Task: estimate the r2SCAN result for rhombohedral LiLaTc2O6 (space group R-3).
Answer: volume 11.6 Å³/atom

Q: What does r2SCAN give for tetragonal Ti3Ge (space group I-4)?
A: The volume is 16.7 Å³/atom.

Q: What does r2SCAN give for orthorhombic PtRuTe4 (space group Pmn21)?
A: The volume is 25.6 Å³/atom.

Task: estimate the r2SCANh result for SrH2 (space group P63/mmc).
Answer: volume 13.9 Å³/atom
Experimentally, SrH2 (Pnma) has a volume of 14.93 Å³/atom (293 K, diffraction).

Q: What does r2SCAN give for cubic Li4Sn (space group Fm-3m)?
A: The volume is 23.8 Å³/atom.

Task: estimate the r2SCAN+D4 result for monoclinic SCl4 (sulfur(IV) chloride) (space group P2/c).
Answer: volume 27.4 Å³/atom

Q: What does r2SCAN give for ThTa2N4 (space group Cmcm)?
A: The volume is 12.3 Å³/atom.

Q: What does r2SCAN+rVV10 give for tetragonal SrLaF5 (space group P4/mmm)?
A: The volume is 13.6 Å³/atom.

Q: What does PBE give for orthorhombic Y3Ga5 (space group Cmcm)?
A: The volume is 21.4 Å³/atom.

Q: What does r2SCAN+rVV10 give for trigonal Tl2SiCl6 (space group P-3m1)?
A: The volume is 24.7 Å³/atom.

Q: What does r2SCAN0 give for monoclinic yttrium orthoborate?
A: The volume is 10.7 Å³/atom.
In experiments on YBO3 (Cmcm), the volume is 10.89 Å³/atom (diffraction).

Q: What does r2SCAN+rVV10 give for hexagonal KMo3Te3 (space group P63/m)?
A: The volume is 26.4 Å³/atom.